DFT results

Formula & Symmetry & System & Theory & Remark & Result & experiment \\
\hline
CaZn2Sb2 & P-3m1 & -1.5% biaxial strain parallel to (0001) & PET-MAD-S 1.6 (machine-learned potential) & - & average volume per atom 25 Å^3/atom & unstrained CaZn2Sb2 (P-3m1): volume = 25.50 Å³/atom (diffraction) \\
MnFe2CoPt2 & P2/m & - & GGA-PBE & - & spin polarisation near the Fermi level -50.53 % & - \\
Ti2Nb2VN5 & R3m & - & DFT-LDA & - & average volume per atom 9 Å^3/atom & - \\
Al3SbPAs & P3m1 & - & GGA-PBE & - & bulk modulus B 63 GPa & - \\
NaH2As3O9 & P-1 & +0.5% biaxial strain parallel to (001) & GGA-PBEsol & - & conduction-band effective mass 0.51 m_e & - \\
MnOTe & Imm2 & +2% biaxial strain in the (001) plane & GGA-PBEsol & - & density of states N(E) averaged over approximately E_F ± 0.4 eV 0.461 states/eV per atom; maximum local spin moment 2.877 μ_B; ΔE vs. the undeformed cell 3.144 meV per atom; average in-plane stress (tensile positive) 1.310 GPa & - \\
CdZnO2 & P3m1 & - & GGA-PBEsol & - & cell length a 3.380 Å; c-axis length 5.636 Å; density 6.247 g/cm³; avg. NN distance r_NN 2.018 Å; min. Cd–1NN distance 2.161 Å; maximum first-shell bond length around cadmium 2.197 Å & - \\
SiO2 & Ima2 & +0.8% biaxial strain parallel to (001) & GLLB-SC & - & calculated lowest direct bandgap 10.46 eV & unstrained SiO2 (P42/mnm): optical gap = 8.75 eV (single crystal, 290 K, optical absorption threshold) \\
MoWS4 & - & isolated sheet, biaxial strain ε_∥ = +3% & Stillinger-Weber (force field) & - & frequency of the lowest Γ-point optical mode (negative values denote imaginary frequencies) 138.4 1/cm & - \\
AuLi2Cl3 & Cmcm & - & GGA-PBEsol & - & hole effective mass (harmonic mean over directions) 1.054 m_e & - \\
SnMoO5 & P2_1/m & +1.6% biaxial strain in (001), no Poisson relaxation & DFT-LDA & - & calculated band-gap energy 2.3 eV & - \\
KCuNbN2 & P-4m2 & +1.6% biaxial strain parallel to (100) & GGA-PBEsol & - & average volume per atom 17 Å^3/atom & - \\
HAsS3 & R-3 & - & PBE+D3(BJ) & - & cell length a 5.670 Å; c-axis length 17.49 Å; density 3.522 g/cm³; avg. NN distance r_NN 1.988 Å & - \\
Ga6AlP2As5 & Cm & - & GGA-PBE & without LO-TO splitting & highest optical phonon frequency at Γ 402 1/cm & - \\
Ta4NbP5 & P-6m2 & - & r²SCAN & - & C44 200.1 GPa; Poisson's ratio from the Hill-averaged bulk and shear moduli 0.244; v_L (polycrystal) 6.083 km/s; polycrystalline transverse sound velocity 3.541 km/s; Debye temperature (elastic) 465.8 K & - \\
Hf2Zr3NbN6 & P3m1 & - & GGA-PBE & - & average volume per atom 12 Å^3/atom & - \\
Mo6SbS8 & R-3 & +1.5% biaxial strain in the (0001) plane & GGA-PBEsol & - & average volume per atom 18 Å^3/atom & - \\
AuBiSe4 & P2/m & - & SevenNet-l3i5 (machine-learned potential) & - & frequency of the lowest Γ-point optical mode (negative values denote imaginary frequencies) 21.74 1/cm & - \\
ZrSn3S8 & - & isolated sheet & r²SCAN & - & cell length a 3.670 Å; b 12.79 Å; avg. NN distance r_NN 2.566 Å; thickness between the outermost atoms 2.980 Å & - \\
Mn6IrPd & P-6m2 & - & GGA-PBE & - & formation energy from the elements -0.1 eV per atom & - \\
BeAu2 & I4/mmm & - & GGA-PBEsol & - & density 15.96 g/cm³; avg. NN distance r_NN 2.495 Å; cell length a 2.910 Å; c-axis length 9.900 Å; avg. NN distance at the Be site (10 neighbors) 2.578 Å & - \\
Mn5Co3N2 & Pmm2 & +2.4% [010]/[100] shear strain & AM05 & doubtful & net spin moment 0.7 Bohr magnetons per atom & - \\
CdZn3Se4 & P-43m & +1.6% biaxial strain parallel to (001) & GGA-PBEsol & - & density 5.394 g/cm³; avg. NN distance r_NN 2.482 Å; min. Cd–1NN distance 2.613 Å; maximum first-shell bond length around cadmium 2.613 Å; strain perpendicular to the (001) plane -2.049 % & - \\
Mg2Zn2S3Se & P1 & P1 order with 67% unlike pairs & LAK & doubtful: it includes the strain energy of another functional's geometry & E_rel (reference: Cm ordering, 58% unlike pairs) 10.68 meV per atom & - \\
TaTe2 & R-3m & -3% uniaxial strain along [11-20] & PBE+D3(BJ) & - & frequency of the lowest Γ-point optical mode (negative values denote imaginary frequencies) 109.5 1/cm & - \\
BaFe2SnO6 & P4/mmm & - & PW91 & - & calculated band-gap energy 0.0 eV & - \\
antifluorite K2Te & - & - & GGA-PBE & - & bulk modulus B 13 GPa & - \\
MgZnO2 & R-3m & - & PBE0@PBE & - & calculated band-gap energy 5.5 eV & Mg0.5Zn0.5O (alloy): band gap = 4.5 eV (film) \\
WC & Cmcm & [100] axis strained by -3.6%, remaining dimensions unchanged & SevenNet-l3i5 (machine-learned potential) & - & ΔE vs. the undeformed cell 27.28 meV per atom; σ (uniaxial, tension positive) -24.07 GPa & - \\
ZrTi3V2N6 & Pmm2 & - & rSCAN & - & density of states N(E) averaged over approximately E_F ± 0.4 eV 0.561 states/eV per atom & - \\
BaFe2P2O8 & P-1 & ε_[010] = +1.6%, uniaxial & SevenNet-l3i5 (machine-learned potential) & - & average volume per atom 13 Å^3/atom & - \\
Ta3NbC4 & I4/mmm & ε_[100] = -1.5%, uniaxial & GGA-PBEsol & - & average volume per atom 11 Å^3/atom & - \\